First-principles data

r2SCAN predicts that the (110) surface of ordered PdIn₀.₇₅Al₀.₂₅ in #123 (4.4 Å film) has a mean distance to the nearest neighbour of 2.700 Å, a distance between the film's outermost nuclei of 2.553 Å and a shortest distance between two atoms of 2.538 Å. HSE06 gives Hf3TiN4 in Cmmm a density of states within about 0.4 eV of the Fermi level of 0.278 states/eV per atom. vdW-DF3-opt1 predicts that the (001) surface of InSeO₃F in #2 (6.5 Å film) (remark: doubtful: it includes the strain energy of another functional's geometry) has a surface energy of 0.4 J/m². r2SCAN gives the (001) surface of TaVSi in Pnma (11.8 Å film) a work function of 4.4 eV. r2SCAN gives Bi substituting for Si in FeSi2 in P4/mmm (1 in 16) a density of states within about 0.4 eV of the Fermi level of 0.267 states/eV per atom, a spin polarisation near the Fermi level of 21.64 %, a net spin moment of the cell of 3.174 μB and a largest spin moment on one atom of 1.058 μB. HSEsol gives MgNi₂In in #194 a density of states within about 0.2 eV of the Fermi level of 0.388 states/eV per atom. PBEsol gives ordered Zr₀.₅Ti₀.₅MoC₂ in #12 a volume of 11 Å³ per atom. r2SCAN gives the (100) surface of MnFeHfSi₂ in #119 (7.4 Å film) (remark: doubtful) a work function of 4.6 eV. r²SCAN+D3(BJ) gives the (10-10) surface of Al₃PAs₂ in #186 (6.9 Å film) an electron affinity of 3.7 eV. HSEsol predicts that a (311) film of Li2O (about 14 Å thick) has a calculated smallest direct gap of 4.214 eV. PBEsol+DMFT gives Ge substituting for Ti (Ge_Ti) in 1T-TiS₂ (1 in 9) a largest lasting moment of a d shell in the paramagnet of 0.010 μB and a largest instantaneous moment of a d shell of 1.445 μB. HSE06 predicts that ordered AgAlS₀.₅Te₁.₅ in #5 has a hole mass (harmonic mean over directions) of 0.344 m_e. PBEsol predicts that the (001) surface of Ti3Zn2O in P4132 (5.1 Å film) has a surface energy of 2.2 J/m². When CaTl3 (Pm-3m) is measured, the volume is 27.54 Å³/atom (diffraction). PET-OMat-S (machine-learned potential) predicts that CaTl₃ in #221 has a volume of 29 Å³ per atom. HSE06 predicts that Lu₅Ge₃O in #193 has a density of states within about 0.4 eV of the Fermi level of 0.276 states/eV per atom. r2SCAN predicts that a neutral Ba monovacancy (V_Ba) (12-fold site) in Ba₃Er₂O₅Cl₂ in #139 (24-atom cell, from the pure elements) has a formation energy of 8.2 eV.